First-principles data

formula	space group	system	functional	remark	result	experiment
Cu3AsSe4	P-43m	-1% uniaxial strain along [001]	MVS	-	density of electronic states g(E) within roughly 0.2 eV on either side of the Fermi level 0.301 states/eV per atom	-
Pd$_2$CoTi$_3$Ge$_3$	Amm2, #38	-	DFT (LDA)	-	density of electronic states g(E) within roughly 0.2 eV on either side of the Fermi level 0.836 states/eV per atom	-
In$_2$Te	Cmcm, #63	P = 4 GPa	DFT-r2SCAN	-	density of electronic states g(E) within roughly 0.2 eV on either side of the Fermi level 0.334 states/eV per atom	-
InCuNi$_2$	Fm$\bar{3}$m, #225	-	DFT (LDA)	-	density of electronic states g(E) within roughly 0.2 eV on either side of the Fermi level 0.573 states/eV per atom; average band velocity magnitude at E$_F$ 5.270 10⁵ m/s	-
ScIrCoSn	F-43m	-	PBEsol+SOC	-	density of electronic states g(E) within roughly 0.2 eV on either side of the Fermi level 0.342 states/eV per atom; largest on-site spin moment 1.013 μ_B; maximum absolute site-resolved orbital moment m$_{orb}$ 0.023 μ_B	-
InCr$_4$Mo	F$\bar{4}$3m, #216	in the MoCr$_4$Al lattice	DFT-HSE06	-	density of electronic states g(E) within roughly 0.2 eV on either side of the Fermi level 0.400 states/eV per atom; isotropic shear modulus μ (Hill approximation) 123.0 GPa; Hill-averaged Young's modulus 325.8 GPa; C11 442.9 GPa; C12 242.2 GPa; C44 140.9 GPa	-
Ni$_3$Sr$_2$	P$\bar{3}$m1, #164	-	AM05	-	density of electronic states g(E) within roughly 0.2 eV on either side of the Fermi level 0.881 states/eV per atom	-
Al$_2$Cu$_4$Y	I4/mmm, #139	-	AM05	-	density of electronic states g(E) within roughly 0.2 eV on either side of the Fermi level 0.378 states/eV per atom	-
PdPt$_4$MgSb	P4/mmm, #123	-0.75% (001) biaxial strain	v2-sregTM	-	density of electronic states g(E) within roughly 0.2 eV on either side of the Fermi level 0.360 states/eV per atom	-
cubic NbBaO$_3$	-	-	DFT (LDA)	-	density of electronic states g(E) within roughly 0.2 eV on either side of the Fermi level 0.238 states/eV per atom; isotropic shear modulus μ (Hill approximation) 105.2 GPa; Hill-averaged Young's modulus 268.9 GPa; C11 388.6 GPa; C12 107.8 GPa; C44 86.66 GPa	-
NiSrO$_2$	Cmcm, #63	-	DFT-r2SCAN	-	density of electronic states g(E) within roughly 0.2 eV on either side of the Fermi level 0.349 states/eV per atom; spin polarisation near the Fermi level -98.75 %; largest on-site spin moment 1.522 μ_B	-
GaNiAuPt	P4/nmm, #129	-	PBEsol+SOC	-	density of electronic states g(E) within roughly 0.2 eV on either side of the Fermi level 0.474 states/eV per atom	-
Al$_2$Pt$_3$Cu$_3$Ni$_2$	Pm, #6	-	r²SCAN+rVV10	-	density of electronic states g(E) within roughly 0.2 eV on either side of the Fermi level 0.526 states/eV per atom; spin polarisation near the Fermi level -27.38 %; largest on-site spin moment 0.810 μ_B	-
IrRuCa$_2$O$_6$	C2/m, #12	-	r²SCAN+rVV10	doubtful: the run may have ended in a false, metastable or unconverged electronic or spin state	density of electronic states g(E) within roughly 0.2 eV on either side of the Fermi level 0.457 states/eV per atom; spin polarisation near the Fermi level -18.05 %; largest on-site spin moment 1.431 μ_B	-
Cu3Au-type Ni$_3$Pt	-	+2% biaxial strain in (111), no Poisson relaxation	DFT (LDA)	-	density of electronic states g(E) within roughly 0.2 eV on either side of the Fermi level 1.692 states/eV per atom; average band velocity magnitude at E$_F$ 2.477 10⁵ m/s; spin polarisation near the Fermi level -61.03 %; largest on-site spin moment 0.672 μ_B; E$_{strain}$ 15.39 meV atom⁻¹; average in-plane normal stress (+ tensile, − compressive) 10.91 GPa	-
Cr$_2$NiS$_4$	C2/m, #12	-	DFT-PBEsol	-	density of electronic states g(E) within roughly 0.2 eV on either side of the Fermi level 0.511 states/eV per atom; spin polarisation near the Fermi level 45.08 %; largest on-site spin moment 2.240 μ_B	ordered moment 1.57 μB (for Cr, 1.8 K, powder neutron diffraction)
CdSn$_3$S$_4$	Pm$\bar{3}$m, #221	-1.6% (001) biaxial strain	DFT-r2SCAN	-	density of electronic states g(E) within roughly 0.2 eV on either side of the Fermi level 0.130 states/eV per atom; E$_{strain}$ 6.494 meV atom⁻¹; average in-plane normal stress (+ tensile, − compressive) -2.716 GPa	-
Nb2Re7	P-3m1	on the lattice of V2Re7	sX-LDA	-	density of electronic states g(E) within roughly 0.2 eV on either side of the Fermi level 0.702 states/eV per atom	-
AgIn$_2$P	Cmcm, #63	-	DFT (LDA)	-	density of electronic states g(E) within roughly 0.2 eV on either side of the Fermi level 0.421 states/eV per atom	-
Ti6CoAg	I4/mmm	-	DFT (LDA)	-	density of electronic states g(E) within roughly 0.2 eV on either side of the Fermi level 1.138 states/eV per atom	-
Hf2SnC MAX phase	P63/mmc	-	DFT-PBEsol	-	density of electronic states g(E) within roughly 0.2 eV on either side of the Fermi level 0.375 states/eV per atom	-
La$_4$AsP$_2$Se	P2/m, #10	-	DFT-r2SCAN	-	density of electronic states g(E) within roughly 0.2 eV on either side of the Fermi level 0.273 states/eV per atom	-
InPt$_2$	P6$_3$/mmc, #194	-2% (0001) biaxial strain	DFT (LDA)	-	density of electronic states g(E) within roughly 0.2 eV on either side of the Fermi level 0.270 states/eV per atom	-
Ni$_2$Co$_3$	P$\bar{3}$m1, #164	-	DFT-PBEsol	-	density of electronic states g(E) within roughly 0.2 eV on either side of the Fermi level 1.132 states/eV per atom; spin polarisation near the Fermi level -71.82 %; largest on-site spin moment 1.641 μ_B; magnetocrystalline anisotropy energy (MAE, easy axis positive) 0.019 meV atom⁻¹; uniaxial magnetocrystalline anisotropy constant K$_u$ (positive for easy axis) 0.299 MJ/m³; μ$_{orb}$ of the most magnetic element 0.070 μ_B	-